Calculated properties

1. Ge2PbC3 in P3m1, -2.25% uniaxial strain parallel to [0001]: r2SCAN strain averaged over the two transverse directions 0.358 %
2. InGa3N4 in P3m1: PBE heat of formation -0.23 eV per atom
3. V7TlO12 in C2/m: r2SCAN largest local magnetic moment (spin contribution) 1.960 μ_B
4. Al8BC5 in R-3m, -1.6% uniaxial strain along [0001]: PBEsol calculated band gap 0.00 eV
5. WAs2 in C2/m: PBEsol volume 16.7 Å3/atom
6. NiAgAl2 in R3m, -3% biaxial strain in the (0001) plane: r2SCAN D(E) averaged from about 0.2 eV below to about 0.2 eV above E_F 0.417 states/eV per atom, average electron speed at the Fermi level 5.688 10⁵ m/s
7. AsPSeTe2 in R3m: PBE+D3(BJ) D_calc 6.012 g cm⁻³, mean NN distance 2.743 Å, lattice parameter along the a axis 3.866 Å, lattice constant c 28.17 Å, P-site bond length averaged over the 6 nearest neighbours 2.710 Å
8. CdZnCl4 in I-4, (100) in-plane biaxial strain of -0.5%: PBEsol electron effective mass 0.45 mₑ
9. Fe2AlB2 in Cmmm: LDA (VWN) D(E) averaged from about 0.2 eV below to about 0.2 eV above E_F 0.546 states/eV per atom, spin polarization around the Fermi energy -10.00 %, largest local magnetic moment (spin contribution) 1.239 μ_B [experiment: ordered moment 1.19 μB (powder, for Fe, 2 K, saturation magnetization per Fe atom)]
10. Ge4SSeTe2 in Pm, ordered Pm structure with 17% unlike-atom pairs: r2SCAN (remark: doubtful: it includes the strain energy of another functional's geometry) energy relative to the Pm ordering with 33% unlike pairs 1.629 meV/atom
11. PbCdS2 in R3m, under 4 GPa: PW91 electron effective mass 0.65 mₑ
12. LaTi2S4I in P4/mmm, cell parameters taken from YTi2S4I: PBE D(E) averaged from about 0.2 eV below to about 0.2 eV above E_F 0.525 states/eV per atom
13. Zr3SiO8 in Immm, cell parameters taken from Sn3SiO8: revPBE electron effective mass 1.05 mₑ
14. MgCdSe2 in R3m, under 4.5 GPa: PBEsol+U volume 25.2 Å3/atom
15. Pb2SnTiO6 in R3m: PBEsol calculated band gap 2.58 eV
16. SiO2 in C2: LDA volume 16.5 Å3/atom [experiment: SiO2 (P3121): volume 12.56 Å³/atom (diffraction)]